When CoSiTe (P2₁/c, monoclinic) is calculated with r2SCAN+rVV10, the average volume per atom is 17 Å³/atom.

When orthorhombic perovskite NdInO₃ is calculated with r2SCAN (remark: 4f levels left out), the calculated Eg is 3.4 eV. In the lab, it shows an optical gap of 4.13 eV (powder, diffuse reflectance).

We ran r2SCAN on PtInSn (P4/nmm, tetragonal) and found that its G-modulus is 32 GPa and its E-modulus is 88 GPa.

When KTiON (Pbca) is calculated with r2SCAN, the bulk modulus is 59 GPa.

We ran HSE06 on WO₃ (Pnma, orthorhombic) and found that its calculated Eg is 2.7 eV. When WO3 (γ, monoclinic I) is measured, the band gap is 2.6 eV (298 K).

When a He interstitial in CaTaN₂ (Fd3̄m, cubic) is calculated with r2SCAN, the binding energy of a single interstitial He atom is -2.13 eV, the ΔV on adding one He atom is 3.7 Å³ and the Δμ_tot of the cell upon incorporation of a single He atom is 0.00 Bohr magnetons.

When ThRhAsO (P4/nmm, tetragonal) is calculated with r2SCAN, the net spin moment is 0.0 μB/atom.

We ran r2SCAN+rVV10 on NaGeSiN3 (Cc) and found that its calculated Eg is 2.5 eV.

We ran evGW0 on Mg₁₈GeSe₆S₁₃ (R3, rhombohedral) and found that its calculated Eg is 3.8 eV.

We ran r2SCAN+U+rVV10 on LiVF₆ (P3̄1c, trigonal) and found that its mass density is 2.90 g/cc and its formation energy with respect to competing phases is 62 meV atom⁻¹.

We ran r2SCAN on CaFe2Ni3 (P6/mmm) and found that its ΔHf is -0.1 eV/atom.

When KCo2Sb2 (I4/mmm) is calculated with r2SCAN+rVV10, the largest atom-resolved magnetic moment is 1.58 Bohr magnetons, the saturation magnetization is 0.00 T and the absolute value of the spin polarization at EF is 0.00 %.

When Mg₄(CN₂)N₂ (P2₁2₁2₁, orthorhombic) is calculated with HSE06, the calculated Eg is 3.5 eV.

When KSc3In2Se2S4 (C2/m) is calculated with r2SCAN+rVV10, the average volume per atom is 23 Å³/atom.

When Mg4TeSe3 (Pmn21) is calculated with r2SCAN+rVV10, the bulk modulus is 47 GPa.

We ran r2SCAN on La₃Ge₅ (R32, rhombohedral) and found that its G-modulus is 48 GPa and its E-modulus is 117 GPa.

We ran r2SCAN on Zn₂(NH₂)F₃(100) (Pmn2₁, orthorhombic) and found that its E_surf is 0.3 J m⁻².

We ran r2SCAN+rVV10 on NbKrF₇ (P2₁/c, monoclinic) and found that its hole self-trapping energy is 1.93 eV and its self-trapped hole level depth is 4.05 eV.

We ran HSE06 on MgZn₂BeTe₄ (I4̄2m, tetragonal) and found that its hole Fermi surface complexity factor (HSE06) is 1.6, its HSE06 hole effective mass along the lightest direction is 0.52 m_0, its maximum effective mass of holes over all directions with the HSE06 hybrid functional is 0.53 m_0, its HSE06 minimum direct VB1–VB2 splitting near the VBM is 0.01 eV, its assured hole Fermi surface complexity factor (HSE06) is 1.6 and its assured valence-band density of states effective mass at the HSE06 level is 0.72 m_0.

When BaCN2 (I4/mcm) is calculated with r2SCAN, the mass density is 4.51 g/cc, the formation energy with respect to competing phases is -430 meV atom⁻¹ and the crystal binding energy relative to isolated atoms is 5.74 eV/atom. Experimentally, BaCN2 (orthorhombic, Pn21a or Pnma) has a density of 3.11 g/cm³ (single crystal, X-ray density, X-ray diffraction).

We ran r2SCAN on Cs₂Cu₂TeS (Pmmn, orthorhombic) and found that its ΔHf is -0.7 eV/atom.

When SrAl₂C₂ (I4/mmm, tetragonal) is calculated with HSE06, the calculated smallest direct band-gap energy Eg,dir is 2.17 eV and the calculated band-gap energy (incl. SOC) is 1.22 eV.

We ran r2SCAN on ZrTa5C6 (C2/m) and found that its G-modulus is 223 GPa and its E-modulus is 543 GPa.

We ran r2SCAN+rVV10 on AgMgAlS₃ (Cc, monoclinic) and found that its net spin moment is 0.0 μB/atom.